L12 Au₃Cu; EAM (force field); bulk elastic modulus 157 GPa
ordered HfSi₀.₇₅Ge₀.₂₅ in P2/m; PET-OMat-S (machine-learned potential); bulk elastic modulus 118 GPa
MoVZrSi₆ in P2; MACE-MPA-0 (machine-learned potential); bulk elastic modulus 181 GPa
Ga₂InLuO₆ in P3̄m1; SevenNet-l3i5 (machine-learned potential); bulk elastic modulus 167 GPa
CoRuGeSi in P21; PET-OMat-S (machine-learned potential); bulk elastic modulus 173 GPa
BC8 Ge; Tersoff (force field); bulk elastic modulus 72 GPa; vs experiment: Ge (diamond cubic, Fd-3m): bulk modulus = 77 GPa
In2Al4PAs5 in P3m1; PET-OMat-S (machine-learned potential); bulk elastic modulus 71 GPa
PbAl2Te4 in I422; PBEsol; bulk elastic modulus 32 GPa